Calculated properties

crystal, space group, system, theory, remark, result, measured
Ge3La5, P6_3/mcm, -, PBE, -, volume 30.6 Å^3/atom, -
KPb2Cl5 (potassium lead chloride), P2_1/c, -, "PBEsol, harmonic, on the crystal relaxed again in that", it relaxed far from the starting structure, maximum phonon frequency at Γ with the non-analytical term correction 223 cm^-1, -
Tl2Te3 (dithallium tritelluride), Cc, -, r2SCAN+D3, D3 may have made this false, cell parameter a 12.196 Å; lattice parameter b 6.798 Å; cell length c 10.387 Å; lattice angle β 121.56 °, -
rock-salt BaSe, Fm-3m, -, SCAN, -, aggregate shear modulus 23.3 GPa; Young's modulus of a randomly oriented polycrystal 58.5 GPa; ν (polycrystalline) 0.254; C11 89.7 GPa; C12 14.6 GPa; C13 14.6 GPa, -
fluorite-type LuH2, Fm-3m, -, OFR2, -, volume 10.2 Å^3/atom, volume 10.62 Å³/atom (diffraction)
α-tin, Fd-3m, -, HSE06, "the same as without the splitting, since it has no polar mode", maximum phonon frequency at Γ with the non-analytical term correction 194 cm^-1, "zone-centre LO phonon 197 cm⁻¹ (α, 300 K)"
SiS2-type beryllium bromide, -, -, "MACE-MPA-0 (a learned potential that was trained on PBE), at its own relaxed structure and not DFT's", -, formation energy -1.05 eV per atom, formation enthalpy -353.5 kJ/mol (298.15 K)
defect chalcopyrite zinc thiogallate, -, -, BEEF-vdW, -, calculated band gap E_g 2.30 eV, -
PrH2 (praseodymium dihydride), Fm-3m, -, rev-vdW-DF2, -, volume 14.1 Å^3/atom, volume 13.99 Å³/atom (diffraction)
Cs3As, P63cm, -, PBEsol, -, formation energy -0.31 eV per atom, -
defect chalcopyrite cadmium indium telluride, I-4, geometry: r2SCAN-rVV10, G₀W₀@PBE, -, calculated band gap E_g 1.65 eV, band gap 1.26 eV
NaO6Si2V pyroxene, -, -, RPBE, -, bulk modulus B_0 106 GPa, "bulk modulus 114.7 GPa (single crystal, single-crystal XRD in diamond-anvil cell to 11 GPa)"